Computed values

PBEsol gives Ti2Co3Al in #123 ((001) plane strained biaxially by -1.5%) a cell volume per atom of 12 Å3/atom.

r²SCAN gives HgZn3S3Te in #160 ((0001) plane strained biaxially by +1.6%) a cell volume per atom of 24 Å3/atom.

PBEsol predicts that Ag3Cu4 in #139 ((001) plane strained biaxially by -2%) has a cell volume per atom of 14 Å3/atom.

mBEEF predicts that wurtzite MnS (under an applied pressure of 1.5 GPa) (remark: not the ground state) has a cell volume per atom of 22 Å3/atom. Experimentally, MnS (F-43m) at ambient pressure has a volume of 21.95 Å³/atom (diffraction).

r2SCAN+D3(BJ) gives BiSeCl in #11 a cell volume per atom of 30 Å3/atom.

rVV10 predicts that UGe3 in #221 has a cell volume per atom of 19 Å3/atom. When it is measured, the volume is 18.60 Å³/atom (diffraction).

HISS predicts that SrAg4Zn in #187 ((0001) plane strained biaxially by +2%) has a cell volume per atom of 22 Å3/atom.

HSE06 predicts that rock-salt SrO in Fm-3m has a cell volume per atom of 17 Å3/atom. Measurements on SrO (Fm-3m) find a volume of 17.01 Å³/atom (diffraction).

SevenNet-0 (machine-learned potential) gives Mn2FeAs in #216 a cell volume per atom of 12 Å3/atom.

rigid-ion Morse (force field) gives Sr3GeO5 in #215 a cell volume per atom of 17 Å3/atom.

EAM (force field) gives NiAu8 in I4/mmm a cell volume per atom of 16 Å3/atom.

HSE06 predicts that Ga4Al3SbAs6 in R3m has a cell volume per atom of 24 Å3/atom.

PBEsol gives Sr12Si3GeO4 in #6 a cell volume per atom of 25 Å3/atom.

PBEsol gives Fe2CoPt in P-6m2 a cell volume per atom of 12 Å3/atom.

r²SCAN gives Pd2InSn in #47 a cell volume per atom of 18 Å3/atom.

PBEsol predicts that NaCaIrH6 in #129 ((001) plane strained biaxially by +1.6%) has a cell volume per atom of 11 Å3/atom.